AgP2 (P2_1/c, No. 14) by HSE06 hybrid DFT → calculated least direct gap 1.34 eV, density 4.94 g/cm³, energy above competing phases 0 meV/atom [lab value: density = 5.01 g/cm³]
PS2 (P2_1, No. 4) by HSE06 hybrid DFT → calculated least direct gap 2.37 eV
Cd4Se3S (R3m) by r2SCAN meta-GGA → calculated least direct gap 1.06 eV
CdV2O6 (Pbcn) by HSE06 hybrid DFT → calculated least direct gap 3.74 eV
MgV2O5 (Cmcm, No. 63) by HSE06 hybrid DFT → calculated least direct gap 3.85 eV
KSrPO4 (Pnma, No. 62) by HSE06 hybrid DFT → calculated least direct gap 7.23 eV
monoclinic Li2ZrO3 (C2/c) by PBE0 → calculated least direct gap 6.35 eV, density 4.20 g/cm³, energy above competing phases 8 meV/atom [lab value: smallest direct gap = 5.5 eV (powder, UV-vis diffuse reflectance), density = 4150 kg/m³ (298 K, theoretical density)]
BaMn2Sb2 (I4/mmm, No. 139) by HSE06 hybrid DFT → calculated least direct gap 1.16 eV [lab value: band gap = 0.41 eV (tetragonal ThCr2Si2-type, four-probe electrical resistivity)]